Task: estimate the MACE-MPA-0 (machine-learned potential) result for AlAs4Ga2In3P2 (space group C222).
Answer: bulk modulus 63 GPa

Task: estimate the DFT-PBE result for the (11-20) facet of ordered W0.5Mo0.5N (space group P63/mmc) (4.3 Å film).
Answer: density of states within about 0.2 eV of the Fermi level 0.546 states/eV per atom

Q: What does HSE06@PBE give for the (11-20) surface of Al2PAs (space group R3m) (6.0 Å film)?
A: The ionization energy is 5.9 eV.

Q: What does HSE03 give for P substituting for O (site 1 of 3) in Ta2O5 (space group Cmmm) (10% P)?
A: The calculated widest gap near the Fermi level is 0.554 eV and the calculated gap between filled and empty levels is 0.000 eV.
Measurements on undoped Ta2O5 (phase not stated) find a band gap of 4.0 eV.

Task: estimate the DFT-PBE result for the (111) facet of face-centered cubic Ru (4.4 Å film).
Answer: mean distance to the nearest neighbour 2.535 Å, distance between the film's outermost nuclei 2.002 Å and shortest distance between two atoms 2.535 Å

Task: estimate the r2SCAN+D3(BJ)-ATM result for a two-dimensional (2D) nanosheet of NbSe2 (space group P63/mmc) (1 layer).
Answer: density of states within about 0.2 eV of the Fermi level 0.885 states/eV per atom

Q: What does WC give for the (010) surface of W3Mo (space group Cmmm) (4.5 Å film) (remark: doubtful: it includes the strain energy of another functional's geometry)?
A: The surface energy is 3.4 J/m².

Q: What does PET-OMat-S+D3(BJ) (machine-learned potential) give for the (11-20) facet of ordered ZrPtGe0.5Si0.5 (space group R3m) (4.4 Å film)?
A: The surface energy is 2.2 J/m².

Q: What does TPSS give for a two-dimensional (2D) nanosheet of 3R-MoSe2 (2 layers)?
A: The electron effective mass is 0.68 electron masses.

Q: What does DFT-PBEsol give for the (100) facet of ordered In0.4Ga0.2Al0.4Sb (space group Imm2) (4.5 Å film)?
A: The electron affinity is 3.6 eV.

Task: estimate the DFT (LDA) result for the (100) surface of RhNiAs (space group P4/nmm) (7.1 Å film) (remark: doubtful: it includes the strain energy of another functional's geometry).
Answer: surface energy 2.1 J/m²

Task: estimate the HSE06@PBE result for a two-dimensional (2D) nanosheet of δ-GaSe (2 layers).
Answer: calculated smallest direct gap 2.256 eV
Experiment gives GaSe (P63mc) a band gap of 3.5 eV (film, 1 layer, 77 K, scanning tunnelling spectroscopy).

Q: What does DFT (LDA) give for S3SnTeTi (space group P3m1) (under -0.5% of biaxial strain in the (0001) plane (on the ordered crystal's own axes))?
A: The density of states within about 0.4 eV of the Fermi level is 0.205 states/eV per atom.

Task: estimate the DFT-r2SCAN result for a two-dimensional (2D) nanosheet of PtS4Se2Zr2.
Answer: mean distance to the nearest neighbour 2.479 Å, height between the outermost atoms 3.116 Å, lattice constant a 6.275 Å, lattice constant b 10.88 Å, mean distance from Zr to its 6 nearest neighbours 2.610 Å and mean distance from Pt to its 6 nearest neighbours 2.473 Å

Q: What does PET-OMat-S+D3(BJ) (machine-learned potential) give for a two-dimensional (2D) nanosheet of MoSSe (space group P-3m1) (4 layers)?
A: The cleavage energy is 0.6 J/m².

Q: What does MACE-MPA-0 (machine-learned potential) give for the (010) surface of AlCu (space group P21/m) (8.1 Å film)?
A: The surface energy is 1.3 J/m².

Task: estimate the revPBE+D3(BJ) result for the (100) facet of ordered GaSe0.5S0.5 (space group Pmn21) (7.5 Å film).
Answer: electron affinity 4.2 eV

Q: What does HSE06@PBE give for the (010) facet of ordered Hf0.5Zr0.5O2 (space group Pc) (15.1 Å film)?
A: The electron affinity is 2.9 eV.

Q: What does GW (G0W0 from PBE) give for InAlAsP (space group Cm)?
A: The calculated band gap is 1.8 eV.

Task: estimate the HSE06@PBE result for the (100) surface of Li2CaGeO4 (space group I-42m) (7.7 Å film).
Answer: electron affinity 3.2 eV

Task: estimate the DFT-PBE result for AgBiCr2O8 (space group I-4).
Answer: lattice constant a 5.129 Å, lattice constant c 11.83 Å, density 5.858 g/cm³, mean distance to the nearest neighbour 1.808 Å and mean distance from Cr to its 4 nearest neighbours 1.669 Å
As measured, it has a = 5.106, c = 11.909 Å (diffraction).

Task: estimate the AM05 result for BHf4NO2 (space group P2/m) (remark: doubtful: it includes the strain energy of another functional's geometry).
Answer: energy of mixing from Hf2BO and Hf2NO in the R-3m structure -48.68 meV/atom

Task: estimate the r2SCAN+D3(BJ) result for antimony on the selenium site (site 2 of 3) in ordered WS0.5Se1.5 (space group P3m1) (1 in 12).
Answer: substitution energy 2.3 eV

Task: estimate the DFT-PBEsol result for a neutral Si vacancy (next to 6 Co, 1 Cr and 6 Si) in CrCo3Si4 (space group R3) (32-atom cell).
Answer: mean outward shift of the defect site's first shell of neighbours -0.026 Å and largest shift of a host atom 0.101 Å